Compound & Space group & Case & measured & Method & Remark & Result \\
\hline
Zr5P2S4 & R-3m & neutral Zr vacancy (site 3 of 3), 33-atom cell & - & r²SCAN+D3(BJ)-ATM & - & average DOS within approximately ±0.4 eV of the Fermi level 0.442 states/eV per atom \\
MoWS₂Te₂ & P2₁/m & point defect Bi(Mo), 1 in 4 & - & r²SCAN+D3(BJ) & - & average DOS within approximately ±0.4 eV of the Fermi level 0.339 states/eV per atom \\
Nb₃Se₂ (niobium selenide) & - & neutral point defect V(Nb) (10-fold site) in a sheet, 45-atom cell & - & DFT (LDA) & - & average DOS within approximately ±0.4 eV of the Fermi level 0.452 states/eV per atom \\
Ta5Cu & P-1 & - & - & AM05 & - & average DOS within approximately ±0.4 eV of the Fermi level 0.865 states/eV per atom \\
Ba₂CuZn₃Sn₄ intermetallic & C222 & point defect Al(Sn) (site 1 of 3), 1 in 12 & - & DFT-r2SCAN & doubtful & average DOS within approximately ±0.4 eV of the Fermi level 0.312 states/eV per atom \\
Co₇Pd₄Ni₅ intermetallic & Pmm2 & point defect Fe(Ni) (next to 2 Co, 8 Ni and 2 Pd), 20% Fe & - & DFT-r2SCAN & - & average DOS within approximately ±0.4 eV of the Fermi level 0.879 states/eV per atom; degree of spin polarisation around EF -69.21 %; cell spin magnetic moment 20.59 μB; largest atomic spin magnetic moment 3.090 μB \\
Ba₂CoWO₆ (barium cobalt tungsten oxide) & Fm-3m & - & ordered moment 2 μB (cubic double perovskite, rock-salt ordered, powder, for Co, 2 K, neutron diffraction) & DFT-PBEsol & - & average DOS within approximately ±0.4 eV of the Fermi level 0.327 states/eV per atom; degree of spin polarisation around EF -93.06 %; largest atomic spin magnetic moment 2.587 μB \\
W₂Ta₂Se₅Te₃ & P1 & - & - & optB88-vdW & - & average DOS within approximately ±0.4 eV of the Fermi level 0.497 states/eV per atom \\
TiCu₂Al intermetallic & Fm-3m & point defect Cr(Cu), 1 in 16 & - & DFT-PBEsol & - & average DOS within approximately ±0.4 eV of the Fermi level 0.465 states/eV per atom \\
ScV₂B₆ (scandium vanadium boride) & P6/mmm & point defect Zr(V), 1 in 12 & - & DFT-HSE06 & - & average DOS within approximately ±0.4 eV of the Fermi level 0.230 states/eV per atom \\
YCuZnAl₂ intermetallic & I4mm & neutral point defect V(Zn), 25-atom cell & - & DFT-PBEsol & doubtful: the average over energy may be far from the value at the Fermi level itself, and can even change the other way & average DOS within approximately ±0.4 eV of the Fermi level 0.470 states/eV per atom \\
Mg₂PtPd intermetallic & Cmmm & - & - & r²SCAN+SOC & - & average DOS within approximately ±0.4 eV of the Fermi level 0.232 states/eV per atom \\